* Al3GaN2As2 (Amm2): r²SCAN crystal density 4.309 g/cm³, average nearest-neighbour interatomic distance 2.086 angstrom, unit-cell parameter a 3.582 angstrom, cell parameter along the b axis 7.065 angstrom, lattice parameter c 10.01 angstrom, Al-site bond length averaged over the 2 nearest neighbours 1.994 angstrom
* Sr2ZnO3 (Imm2), constrained to the Sr2CdO3 lattice: HSE average nearest-neighbour interatomic distance 2.214 angstrom, Zn-site bond length averaged over the 6 nearest neighbours 2.502 angstrom
* SrPdAu4 (F-43m): HISS+SOC computed Eg 0.0 eV
* In3GaP3As (Pmm2): PET-OMAD-S (machine-learned potential) κl,avg (300 K) 20.07 W/(m K), average κL at 300 K (isotopically pure) 20.20 W/(m K)
* InGaAl4P2As4 (Cm), +2% (100) biaxial strain: GGA-PBEsol (remark: without LO-TO splitting) top zone-centre optical mode 408 cm⁻¹
* BaLaNi2Bi2 (P-3m1): SevenNet-l3i5 (machine-learned potential) K0 54 GPa
* MgZr3Zn2NiAl2 (Amm2): HSE density of states within about 0.2 eV of the Fermi energy 0.274 states/eV per atom
* Zn (C2/m): HISS computed Eg 0.0 eV; vs observed: Zn (P63/mmc): band gap = 0 eV (a metal, no gap)
* InAlWO6 (P-31c), +2% (0001) biaxial strain: GGA-PBEsol lowest zone-center optical phonon frequency (negative if imaginary) 100.1 cm⁻¹, relative permittivity εr (electronic contribution, averaged over directions) 5.196, mean long-wavelength refractive index 2.280, optical birefringence (extraordinary minus ordinary) -0.146
* Heusler Co2MnSb (Fm-3m), under 3 GPa: SCAN+rVV10 density of states within about 0.2 eV of the Fermi energy 0.191 states/eV per atom, avg. Fermi velocity vF 8.341 10⁵ m/s, near-EF spin polarization 99.93 %, largest single-site spin moment (m_max) 3.599 μB
* MoNi5 (P-62m): PET-OMat-S (machine-learned potential) (remark: without LO-TO splitting) top zone-centre optical mode 287 cm⁻¹
* V4Ga2CN (P-3m1): r²SCAN cell volume per atom 12 Å3/atom
* HgS (P63mc): r²SCAN lowest zone-center optical phonon frequency (negative if imaginary) 13.70 cm⁻¹
* BeCd2O3 (Imm2): PBE0 computed Eg 2.6 eV
* Ru, +3% [11-20] uniaxial strain: rev-vdW-DF2 cell volume per atom 14 Å3/atom; vs observed: unstrained Ru (P63/mmc): volume = 13.57 Å³/atom (diffraction)
* Li2HfZn3 (P4/mmm): HSE density of states within about 0.2 eV of the Fermi energy 0.392 states/eV per atom
* Sc2Co3Ga (R-3m), +1% [1-100] uniaxial strain: optB88-vdW density of states within about 0.2 eV of the Fermi energy 1.147 states/eV per atom
* WPt2Ni (I4/mmm): r²SCAN crystal density 18.69 g/cm³, average nearest-neighbour interatomic distance 2.691 angstrom, unit-cell parameter a 3.806 angstrom, lattice parameter c 7.761 angstrom, W-site bond length averaged over the 12 nearest neighbours 2.709 angstrom
* AlB3N4 (P-4m2), [110] axis strained by +3%, remaining dimensions unchanged: WC strain energy 10.57 meV per atom, uniaxial tensile stress (negative in compression) 16.38 GPa
* Mg6HfZr2In3 (C2/m): SevenNet-0 (machine-learned potential) ΔEf -0.1 eV/atom
* Zr2AlN (R3m): HSE density of states within about 0.2 eV of the Fermi energy 0.322 states/eV per atom, avg. Fermi velocity vF 5.468 10⁵ m/s
* Zn3SeC3 (P-6m2): DFT-LDA density of states within about 0.2 eV of the Fermi energy 0.319 states/eV per atom
* Mg2ZnN2 (I4/mmm): LC-ωPBE computed Eg 6.2 eV
* BaCaAg2AsP (C2/m): GGA-PBEsol ΔEf -0.8 eV/atom
* InGa2BAs4 (Pm): MACE-MPA-0 (machine-learned potential) ΔEf -0.1 eV/atom
* WPtAg (P4/nmm), +2.4% biaxial strain in the (001) plane: BLYP cell volume per atom 18 Å3/atom
* SiC (Pnnm): r²SCAN computed Eg 0.5 eV; vs observed: SiC (hexagonal, P63mc): band gap = 3.0 eV (293 K)
* Al3InSi2O10 (Pnn2), constrained to the Al3GaSi2O10 lattice: r²SCAN0 computed direct band gap 7.300 eV
* BaVF6 (R-3m): WC computed Eg 0.0 eV
* Heusler ScCu2In (Fm-3m), -2% (001) biaxial strain: r²SCAN density of states within about 0.2 eV of the Fermi energy 0.345 states/eV per atom, avg. Fermi velocity vF 6.143 10⁵ m/s, strain energy 5.513 meV per atom, mean in-plane stress σ∥ (positive = tensile) -2.572 GPa
* LuWO4 (P2/c), +0.8% (010) biaxial strain: MACE-MPA-0 (machine-learned potential) strain energy 1.204 meV per atom, mean in-plane stress σ∥ (positive = tensile) 2.051 GPa
* Cl (Cmce), under 4 GPa: BLYP+D3 (remark: without LO-TO splitting) top zone-centre optical mode 430 cm⁻¹; vs observed: Cl (Cmce) at ambient pressure: highest zone-centre phonon = 540 cm⁻¹ (15 K, Raman spectroscopy)